Computed values

Compound; Space group; Case; Theory; Remark; IP [eV]; experimental value
rhombohedral Sb2SeTe2; R3m, No. 160; 2D sheet, 2 layers; HSE06; doubtful; 5.46; -
rhombohedral Al2NP; R3m, No. 160; (11-20) facet, 5.2 Å film; GGA-PBEsol; -; 5.14; -
trigonal B3AlN4; P3m1, No. 156; (11-20) facet, 5.4 Å film; GGA-PBEsol; -; 5.54; -
orthorhombic PbBr2; Cmce, No. 64; 2D sheet, 2 layers; LAK; -; 7.27; -
rhombohedral Y2O3; R-3c, No. 167; (0001) facet, 5.1 Å film; GGA-PBE; -; 3.34; -
Ge2SSe; P21/m; sheet, 2 layers; HSE06@PBE; -; 5.02; Ge2SSe (alloy, Pnma): ionisation energy = 5.6 eV (XPS)
tetragonal ordered Rb0.5K0.5Br0.5I0.5; P4/mmm, No. 123; (110) facet, 7.1 Å film; PBE+D3(BJ); -; 5.80; -
ZB InP; -; (110) facet, 10.4 Å film; HSEsol; -; 5.65; ionisation energy = 5.85 eV ((110) face, photoemission)
orthorhombic HfGeO4; Cmmm, No. 65; (100) facet, 9.7 Å film; PBE0@PBE; -; 9.31; -
rhombohedral BiSbSTe2; R3m, No. 160; 2D sheet, 1 layer; LDA+SOC; doubtful; 5.21; -
tetragonal Al3PAs2; I-4m2, No. 119; (100) facet, 4.0 Å film; r²SCAN; -; 5.95; -
AlBN2; P3m1; (11-20) surface, 8.6 Å film; PBEsol+D3(BJ); -; 5.19; -